Calculated properties

Calculations on WV₂O₆ (P4₂/mnm) with GGA-PBEsol yield a net spin moment of the cell of 7.068 μB and a largest spin moment on one atom of 1.254 μB. As measured, WV2O6 (P42/mnm) has an ordered moment of 0.9 μB (for V, neutron powder diffraction).
Calculations on a neutral palladium monovacancy in MnPdO₄ (P2₁/c) (supercell of 36 atoms) with GGA-PBEsol (remark: doubtful: it relaxed to a cell whose proportions differ from the given one's by over 8%) yield a net spin moment of the cell of 1.474 μB and a largest spin moment on one atom of 2.183 μB.
With GGA-PBEsol, we obtain for a neutral lead antisite on the indium site in a sheet of In₂PbF₄ (supercell of 28 atoms) (remark: doubtful) a net spin moment of the cell of 0.333 μB and a largest spin moment on one atom of 0.036 μB.
With HSE, we obtain for a neutral nitrogen interstitial in LaPd₈Ni₄ (I4/mmm) (supercell of 26 atoms) (remark: doubtful: the cells may be in different spin or electronic states, so their differences needn't come from the stated change) a net spin moment of the cell of 7.412 μB and a largest spin moment on one atom of 1.476 μB.
Calculations on a neutral Mg vacancy in K2MgCl2I2 (I4/mmm) (35-atom cell) with r²SCAN yield a net spin moment of the cell of 2 μB and a largest spin moment on one atom of 0.458 μB.
Calculations on manganese substituting for cadmium in chalcopyrite CdGeAs₂ (1 in every 8 substituted) with r²SCAN yield a net spin moment of the cell of 5.001 μB and a largest spin moment on one atom of 4.281 μB.
Calculations on a neutral In vacancy in famatinite-type InGa3P4 (I-42m) (32-atom cell) with PBEsol+D3 (remark: doubtful) yield a net spin moment of the cell of 0.184 μB and a largest spin moment on one atom of 0.035 μB.
With GGA-PBEsol, we obtain for europium substituting for potassium in KNbO₃ (P4mm) (16.7% Eu-doped) (remark: doubtful) a net spin moment of the cell of 6.822 μB and a largest spin moment on one atom of 6.637 μB.
Calculations on lead substituting for lanthanum in double perovskite MgLa₂TiO₆ (1 in every 8 substituted) with r²SCAN yield a net spin moment of the cell of 1 μB and a largest spin moment on one atom of 0.177 μB.
With r2SCAN+D3(BJ), we obtain for a neutral molybdenum monovacancy in LiLa₂MoO₆ (P2₁/c) (supercell of 40 atoms) a net spin moment of the cell of 2 μB and a largest spin moment on one atom of 0.700 μB.
With DFT-LDA, we obtain for iron substituting for palladium in a sheet of PdGeS₃ (1 in every 4 substituted) (remark: doubtful: the moment doesn't fit the electron count, so bands are partly filled on this k-mesh) a net spin moment of the cell of 1.873 μB and a largest spin moment on one atom of 1.554 μB.
With AK13, we obtain for lead substituting for lithium in LiSc₂NbO₆ (R3) (1 in every 4 substituted) a net spin moment of the cell of 1 μB and a largest spin moment on one atom of 0.664 μB.
With GGA-PBEsol, we obtain for a neutral hydrogen interstitial in Li₂HfF₆ (P-31m) (supercell of 27 atoms) a net spin moment of the cell of 1 μB.
Calculations on Al substituting for Hg (site 1 of 2) in Hg3ZrSe2Br6 (P21/c) (16.7% Al) with r²SCAN yield a net spin moment of the cell of 1 μB and a largest spin moment on one atom of 0.634 μB.
With rVV10, we obtain for a neutral fluorine monovacancy (site 5 of 6) in BaRh₂F₁₂ (P-1) (supercell of 30 atoms) a net spin moment of the cell of 7 μB and a largest spin moment on one atom of 0.957 μB.
With r2SCAN+rVV10, we obtain for oxygen substituting for fluorine (3-fold site) in Na₂CrF₄ (P2₁/c) (1 in every 16 substituted) a net spin moment of the cell of 15 μB and a largest spin moment on one atom of 3.281 μB.